Simulation summary

[PBE] La₂Al₂I [P6₃/mmc], neutral I-site vacancy (V_I), 30-atom supercell, elemental reference states (remark: doubtful: it includes the strain energy of another functional's geometry): E_f = 3.77 eV
[LDA] TiNbSi₄ [F222]: density of states within about 0.2 eV of the Fermi energy = 0.265 states/eV per atom
[rev-vdW-DF2] TaWTe4 [P-6m2], neutral W vacancy, 24-atom cell: mean radial displacement of the defect's first coordination shell (positive outward) = -0.064 angstrom, maximum host-atom displacement = 0.154 angstrom
[PBEsol] rhombohedral LaCoO₃(112̄0) surface, 5.4 Å thick film: avg. NN distance r_NN = 1.959 angstrom, film thickness measured between the outermost atomic centers = 4.673 angstrom, shortest nearest-neighbor distance = 1.839 angstrom
[PBE] InTiAs₂ [P3m1]: a-axis length = 4.217 angstrom, c-axis lattice parameter = 7.026 angstrom, mass density = 4.797 g cm⁻³, avg. NN distance r_NN = 2.549 angstrom, shortest nearest-neighbor distance = 2.492 angstrom
[PBEsol+D3(BJ)] Mg₄Zn₃HgSe₂Te₆ [Cm] (remark: doubtful: it includes the strain energy of another functional's geometry): formation enthalpy = -0.48 eV atom⁻¹
[r2SCAN+rVV10] TiMoTe₄ [P6̄m2], biaxially strained by +1.5% in the (0001) plane: density of states within about 0.4 eV of the Fermi energy = 0.294 states/eV per atom
[SevenNet-0 (machine-learned potential)] epsilon-Au₃In(100) surface, 7.1 Å thick film: surface energy γ = 0.45 J m⁻²
[PBE0@PBE] BP, film with its surfaces parallel to the (110) planes, ~11 Å thick: computed band gap = 1.68 eV
[PBE] B35 FeGe(101̄0) surface, 14.3 Å thick film: density of states within about 0.2 eV of the Fermi energy = 0.676 states/eV per atom, spin polarization P close to the Fermi level = -35.86 %, maximum local spin moment = 2.081 Bohr magnetons
[HSE06] GeSSe [P3m1], sheet, 2 layers (remark: doubtful: the step to a band edge, which was taken from another method's bands, may not hold here): E_vac − E_VBM = 6.46 eV
[HSE06] rock salt PbTe(001) surface, 19.3 Å thick film: electron affinity χ = 3.49 eV; vs expt.: PbTe (cubic, Fm-3m): electron affinity = 4.6 eV (298 K)
[HSEsol] CdPdO₂(110) surface [Pmna], 7.0 Å thick film: electron affinity χ = 4.60 eV
[PBEsol] Sr₂HfRuO₆ [I4/m], N substitutional on O (N_O) (6-fold site), dopant: N, 16.7%: density of states within about 0.4 eV of the Fermi energy = 0.397 states/eV per atom, spin polarization P close to the Fermi level = 7.25 %, cell spin magnetic moment = 1.768 Bohr magnetons, maximum local spin moment = 0.995 Bohr magnetons
[r2SCAN] Na4ZnCdS4 [I222], (001) surface, 10.9 Å film: E_vac − E_VBM = 5.08 eV
[HSE06@PBE] beta-PbO: computed band gap = 2.97 eV; vs expt.: band gap = 2.7 eV (orthorhombic, indirect)
[MS2] GaAl₂P₃(112̄0) surface [P3m1], 3.9 Å thick film (remark: doubtful: it includes the strain energy of another functional's geometry): surface energy γ = 0.80 J m⁻²
[PBEsol] TiSe [P63/mmc]: formation enthalpy = -1.21 eV atom⁻¹; vs expt.: TiSe (phase not stated): formation enthalpy = -222 kJ/mol (298.15 K, provisional value, uncertainty 42 kJ/mol, phase homogeneity range uncertain, calorimetry)
[EAM (force field)] Co3AlFe2 [P-3m1]: average volume per atom = 11.9 Å³/atom
[PBEsol] Co2PtNiAl4 [P4/mmm], (110) surface, 8.0 Å film: avg. NN distance r_NN = 2.446 angstrom, film thickness measured between the outermost atomic centers = 6.357 angstrom, shortest nearest-neighbor distance = 2.361 angstrom
[r2SCAN] In4P3As [Cm], (010) surface, 6.3 Å film: E_vac − E_VBM = 5.62 eV
[MACE-MPA-0 (machine-learned potential)] Co₃PtSi₄ [R3], Zn substitutional on Co (Zn_Co), 1 of 12 replaced: substitution energy = 2.17 eV
[PBE] Cu₃SbSe₄(100) surface [I4̄2m], 11.5 Å thick film: surface energy γ = 0.47 J m⁻²
[r2SCAN] CoPt [R3̄m]: density of states within about 0.2 eV of the Fermi energy = 0.839 states/eV per atom, average Fermi velocity = 4.606 10⁵ m/s, spin polarization P close to the Fermi level = -62.22 %, maximum local spin moment = 2.063 Bohr magnetons; vs expt.: CoPt (P4/mmm): ordered moment = 1.7 μB (powder, for Co, neutron diffraction)